Crystal, Space group, Case, Functional, Remark, Result, experiment
monoclinic ordered Hf0.25Zr0.25Ti0.5O2, Pm, (001) in-plane biaxial strain of +1.6%, DFT (PBE), -, mean atomic volume 19 A^3/atom, -
rhombohedral TiHfCN, R3m, -, DFT (PBEsol), -, a-axis length 3.124 Å; lattice parameter c 15.25 Å; calculated density 9.756 g/cm³; mean nearest-neighbour distance 2.186 Å, -
trigonal W5MoN6, P3m1, -, DFT (PBEsol), -, a-axis length 2.896 Å; lattice parameter c 19.14 Å; calculated density 13.13 g/cm³; mean nearest-neighbour distance 1.986 Å; minimum first-shell coordination distance d_min of N 1.974 Å; longest N bond length in the first coordination shell 2.068 Å, -
rock-salt vanadium monohydride, Fm-3m, -, DFT (PBEsol), -, DOS near E_F (about ±0.2 eV) 0.771 states/eV per atom; mean magnitude of the group velocity on the Fermi surface 3.117 10⁵ m/s, -
orthorhombic ordered PdGe0.5Si0.5, Pmn21, "+2% equibiaxial strain in (100), other strain components zero", DFT (PBEsol), -, DOS near E_F (about ±0.2 eV) 0.271 states/eV per atom; strain energy E_s 10.94 meV per atom; mean in-plane stress σ_∥ (positive = tensile) 5.881 GPa, -
trigonal ordered MgS0.25Se0.5Te0.25, P3m1, -, DFT (r2SCAN), -, E_form -1.4 eV per atom, -
hexagonal TaSi, P63/mmc, at 4.5 GPa, DFT-LDA, -, mean atomic volume 19 A^3/atom, -
GeCSe4, C2/m, at 6 GPa, PET-OMat-S (machine-learned potential), -, mean atomic volume 21 A^3/atom, -
trigonal NiZnSn2, P-3m1, (0001) in-plane biaxial strain of -3%, DFT (PBE), -, DOS at the Fermi level 0.418 states/eV per atom; mean magnitude of the group velocity on the Fermi surface 8.430 10⁵ m/s; mean in-plane stress σ_∥ (positive = tensile) -4.916 GPa, -
tetragonal Nb4VN5, I4/mmm, -, DFT (PBE), -, E_form -1.0 eV per atom, -
FeF2, P42/mnm, -, DFT (r2SCAN), -, mean atomic volume 12 A^3/atom, volume = 12.17 Å³/atom (diffraction)
monoclinic Ag4CuInSn2, Pm, (010) in-plane biaxial strain of -1%, DFT (PBEsol), doubtful, strain energy E_s 1.183 meV per atom, -
FePtNi2, P-6m2, +1.2% uniaxial strain along [1-100], AM05, -, DOS near E_F (about ±0.2 eV) 1.100 states/eV per atom; mean magnitude of the group velocity on the Fermi surface 2.856 10⁵ m/s; spin polarization around the Fermi energy -64.61 %; highest spin moment of any atom 2.668 μ_B, -
monoclinic ScGa3Al2N6, Cm, -0.75% uniaxial deformation along [100], DFT (PBE), -, mean atomic volume 12 A^3/atom, -
SnSe2 (tin diselenide), -, nanosheet, HSE06@PBE, -, theoretical E_g 1.4 eV, -
rhombohedral ZrSi5N8, R-3m, -, DFT (PBE), -, conduction-band effective mass 0.48 m_e, -
monoclinic HfMoAs2O2, C2/m, -, DFT (PBEsol), -, DOS near E_F (about ±0.4 eV) 0.311 states/eV per atom, -
simple cubic arsenic, -, -, DFT (r2SCAN), -, DOS near E_F (about ±0.4 eV) 0.389 states/eV per atom, -
tetragonal KN3 (potassium azide), P4/mmm, -, DFT (PBEsol), -, single-crystal elastic constant C44 0.03 GPa, -
tetragonal ordered ZrGe0.5Si0.5O4, I-4, -, DFT (PBE), -, a-axis length 4.844 Å; lattice parameter c 10.66 Å; calculated density 5.459 g/cm³; mean nearest-neighbour distance 1.801 Å, -
t-hafnium oxide, -, (001) in-plane biaxial strain of +4.5%, DFT (PBEsol), -, conduction-band effective mass 0.69 m_e, -
rhombohedral ordered In0.75Al0.25P0.5Sb0.5, R3m, -, SevenNet-l3i5+D3(BJ) (machine-learned potential), -, lowest optical-branch frequency at the BZ center (negative for an imaginary mode) 23.65 1/cm, -
rhombohedral TlBiS2 (thallium bismuth sulfide), R-3m, at 1 GPa, PBE0@PBE, -, theoretical minimum direct band gap 1.300 eV, TlBiS2 (R-3m) at ambient pressure: band gap = 0.4 eV
tetragonal ordered Ba0.5Sr0.5PbO3, P4/mmm, -, DFT (PBE), doubtful, DOS near E_F (about ±0.2 eV) 0.138 states/eV per atom, -